Calculated properties

We ran GW (G0W0 from HSE06) on tetragonal Pb₅S₂SeTe₂ in I4mm (at 4 GPa) and found that its calculated Eg (direct) is 0.470 eV.
We ran MACE-MPA-0 (machine-learned potential) on SrCaPd2CuGe3 in P1 (+2% uniaxial strain along [001], other dimensions held) and found that its ΔE vs. the undeformed cell is 2.940 meV atom⁻¹ and its uniaxial stress σ (positive in tension) is 2.223 GPa.
When monoclinic CuAgSi₄Sb₆ in Cm is calculated with SevenNet-0 (machine-learned potential), the bulk modulus is 52 GPa.
When monoclinic Ir₃CuAl₄ in P2/m is calculated with r2SCAN meta-GGA, the DOS near EF (about ±0.2 eV) is 0.323 states/eV per atom.
When tetragonal W₅Nb in P4/mmm is calculated with PBEsol+DMFT, the long-time d-shell moment in the paramagnet (maximum over sites) is 0.035 μB, the maximum short-time (τ = 0) d-shell moment is 1.702 μB and the quasiparticle mass enhancement is 1.014.
When Ge7Se6Te in C2/m (at 1.5 GPa) is calculated with HSE06 hybrid DFT, the calculated Eg (direct) is 0.172 eV.
When monoclinic Mn₂CrSe₆ in C2/m is calculated with rev-vdW-DF2, the calculated electronic band gap is 0.00 eV.
Experimentally, La2Si2O7 (P-1) has a volume of 13.17 Å³/atom (diffraction). We ran SevenNet-l3i5+D3(BJ) (machine-learned potential) on monoclinic La₂Si₂O₇ in C2/m and found that its mean atomic volume is 14.7 Å³ per atom.
When Na2LiAsSe4 in I-4 is calculated with GGA-PBEsol, the mean atomic volume is 25.1 Å³ per atom.
We ran rVV10 on rhombohedral Zr₃VSe₈ in R3̄m and found that its elastic stiffness c13 is 15.24 GPa, its elastic stiffness c33 is 38.56 GPa, its elastic stiffness c44 is 2.73 GPa, its largest atomic spin magnetic moment is 1.276 μB and its ν (Hill average) is 0.335.
When trigonal AuPd₂CuSn₂ in P3m1 (+1% uniaxial strain along [1-100]) is calculated with HSE12, the mean atomic volume is 16.9 Å³ per atom.
We ran PBEsol+DMFT on MnCoIn in I4mm and found that its long-time d-shell moment in the paramagnet (maximum over sites) is 3.377 μB and its maximum short-time (τ = 0) d-shell moment is 3.555 μB.
When cubic spinel CdIn₂O₄ (at 4 GPa) is calculated with DFT-LDA (remark: doubtful), the directionally averaged hole effective mass (harmonic mean) is 1.584 m_0.
When orthorhombic Sr₂Ta₂O₇ in Cmc2₁ (+1% biaxial strain in the (001) plane) is calculated with r2SCAN meta-GGA (remark: doubtful), the directionally averaged hole effective mass (harmonic mean) is 1.877 m_0.
We ran GGA-PBEsol on orthorhombic LaScO₃ in Imma (on the lattice of LaYO3) and found that its bulk modulus is 80 GPa.
We ran r²SCAN+rVV10 on monoclinic VSn₃S₃Se₅ in Pm and found that its E_f is -0.56 eV per atom.
When Pt3Ni in P4/mmm (+0.8% uniaxial strain along [001]) is calculated with MS-B86bl, the magnetic moment per atom is 0.46 μB per atom.
When monoclinic Ge₃Si in P2₁/m (-1% biaxial strain in the (001) plane) is calculated with r2SCAN meta-GGA, the calculated Eg (direct) is 0.175 eV.
We ran HSE06 hybrid DFT on cubic TiGa₃ in Pm3̄m and found that its bulk modulus is 103 GPa.
When monoclinic Pb₃Te₄ in C2/m is calculated with GGA-PBEsol, the lowest zone-centre optic mode frequency (negative when imaginary) is 26.54 cm-1.
When Co2FeSi (full Heusler, Fm-3m) is measured, the saturation moment per atom is 1.48 μB. We ran PBEsol+SOC on tetragonal Co₂FeSi in P4/mmm and found that its magnetic moment per atom is 1.03 μB per atom.
When rhombohedral Ti₃MoN₄ in R3̄m is calculated with r2SCAN meta-GGA, the unit cell dimension a is 2.994 Å, the lattice parameter c is 29.84 Å, the crystal density is 6.354 g/cm^3, the average nearest-neighbor distance is 2.116 Å, the shortest center-to-vertex distance in the Ti coordination polyhedron is 2.098 Å and the distance from Ti to its farthest first-shell neighbor is 2.125 Å.
We ran HSE06 hybrid DFT on hexagonal BaCaAsH in P6₃mc and found that its calculated Eg (direct) is 2.426 eV.
When Fe2TlSe2 in I4/mmm is calculated with GGA-PBEsol, the mean atomic volume is 19.6 Å³ per atom.
Measurements on unstrained SiC (alpha, wurtzite, P63mc) find a hole mass of 1 m_e (300 K). We ran GFN1-xTB (tight binding) on SiC in P3m1 (-1% biaxial strain in the (11-20) plane) and found that its directionally averaged hole effective mass (harmonic mean) is 0.839 m_0, its ΔE vs. the undeformed cell is 3.264 meV atom⁻¹ and its half-trace of the in-plane stress tensor (compression negative) is -4.691 GPa.
We ran GGA-PBEsol on In6N3As2Sb in Cm and found that its DOS near EF (about ±0.4 eV) is 0.111 states/eV per atom.
We ran MS1 on cubic TiAgCuAl in F4̄3m and found that its DOS near EF (about ±0.2 eV) is 0.444 states/eV per atom and its avg. Fermi velocity vF is 4.809 10⁵ m/s.
We ran PET-MAD-S 1.6 (machine-learned potential) on tetragonal LuNiGa₅ in P4/mmm (+3% biaxial strain in the (001) plane) and found that its mean atomic volume is 17.2 Å³ per atom.
When cubic Cu₆NAsBi₂ in Fm3̄m is calculated with r2SCAN meta-GGA, the DOS near EF (about ±0.2 eV) is 0.803 states/eV per atom.
When rhombohedral RbNCO in R3m (on the lattice of KNCO) is calculated with DD-RSH-CAM, the calculated Eg (direct) is 9.151 eV.
We ran PET-OMat-S (machine-learned potential) on monoclinic La₄AgS₇ in C2/m (+1.2% biaxial strain in the (010) plane) and found that its mean atomic volume is 25.7 Å³ per atom.
When orthorhombic BaPbSn₂O₆ in Amm2 (+0.5% biaxial strain in the (001) plane) is calculated with r2SCAN meta-GGA (remark: doubtful), the directionally averaged hole effective mass (harmonic mean) is 1.344 m_0.